r2SCAN gives MnNiSi2 in P21/m an energy of formation of -0.31 eV per atom.
r2SCAN+rVV10 predicts that In2CuAsTe2 in Imm2, #44 has an energy of formation of -0.28 eV per atom.
r2SCAN gives In2MgN2 in R-3m, #166 an energy of formation of -0.35 eV per atom.
r2SCAN predicts that ordered In0.5Ga0.5AlO3 in C2/c, #15 has an energy of formation of -2.54 eV per atom.
r2SCAN predicts that HfSc3N4 in Pm-3m, #221 has an energy of formation of -2.18 eV per atom.
r2SCAN gives Ga4Co in R-3m, #166 an energy of formation of -0.07 eV per atom.
r2SCAN predicts that Zn6La2Ge3 in P-62m, #189 has an energy of formation of -0.52 eV per atom.
r2SCAN+rVV10 gives AgSnSe2 (silver tin diselenide) in I4_1/amd, #141 an energy of formation of -0.33 eV per atom. In experiments on AgSnSe2 (Fm-3m), the formation enthalpy is -124.9 kJ/mol (298 K, saturated solid solution based on AgSnSe2, extrapolated from 210-310 C, galvanic cell EMF).
r2SCAN predicts that Mo2V2MgS8 in Imm2, #44 has an energy of formation of -1.07 eV per atom.
r2SCAN+U+rVV10 predicts that β-FeMoO4 in C2/m has an energy of formation of -1.82 eV per atom. In the lab, it shows a formation enthalpy of -1060 kJ/mol (298 K, Kubaschewski's thermochemical tables).
r2SCAN gives HgMgNd in P-62m, #189 an energy of formation of -0.48 eV per atom.
r2SCAN gives AgAl3As2Te2 in Fmm2 an energy of formation of -0.44 eV per atom.
r2SCAN+rVV10 gives CdHg2Ca in Fm-3m, #225 an energy of formation of -0.43 eV per atom.
HSE06+D3 predicts that GaHgSbTe in R3m, #160 has an energy of formation of -0.18 eV per atom.
r2SCAN predicts that Sn4RhNi in P4/mmm, #123 has an energy of formation of -0.28 eV per atom.
r2SCAN+rVV10 gives ordered Hg0.5Cd0.5O in C2/m, #12 an energy of formation of -0.89 eV per atom.